First-principles data

With PBEsol, we obtain for AgFe2SbTe4 in Aem2 (under biaxial strain of -2.4% in the (001) plane) an atomic volume of 28.6 Å^3/atom.
With HSE06, we obtain for RbBe4As3 in P4/mmm an atomic volume of 17.9 Å^3/atom.
Calculations on MgZnPb4Sn2Se4S4 in Pm (at 4 GPa) with PBEsol yield an atomic volume of 22.8 Å^3/atom.
Calculations on 3R-MoSe2 in R3m (-1% uniaxial strain along [0001]) with r2SCAN+D3(BJ) yield an atomic volume of 20.3 Å^3/atom.
Calculations on Cd5MgS5Te in P3m1 with PBEsol yield an atomic volume of 25.8 Å^3/atom.
Calculations on Ca2ZrO4 in I4/mmm with LDA yield an atomic volume of 13.7 Å^3/atom.
Calculations on LaOs2Ga2C in P4/mmm with OFR2 yield an atomic volume of 16.0 Å^3/atom.
Calculations on PbGe3 in P-4m2 with r2SCAN yield an atomic volume of 27.1 Å^3/atom.
With HSE06, we obtain for AgSnSb in F-43m an atomic volume of 26.3 Å^3/atom.
Calculations on HfTa3N4 in C2/m with PBEsol yield an atomic volume of 10.9 Å^3/atom.
As measured, UNiGa5 (P4/mmm) has a volume of 17.32 Å³/atom (diffraction). Calculations on UNiGa5 in P4/mmm with LDA (remark: not the ground state; doubtful) yield an atomic volume of 16.2 Å^3/atom.
Calculations on Ir5Sn2 in P4/mmm with PBEsol yield an atomic volume of 16.8 Å^3/atom.
Calculations on LaBi in P4/mmm (at 4.5 GPa) with r2SCAN yield an atomic volume of 30.2 Å^3/atom.
Calculations on Ba2CoF6 in I4/mmm with SevenNet-0 (machine-learned potential) yield an atomic volume of 15.8 Å^3/atom.
Calculations on CoGa2Al6 in P-62m with r2SCAN yield an atomic volume of 15.6 Å^3/atom.
Calculations on Ga3AlPAs3 in P3m1 with PBEsol yield an atomic volume of 22.1 Å^3/atom.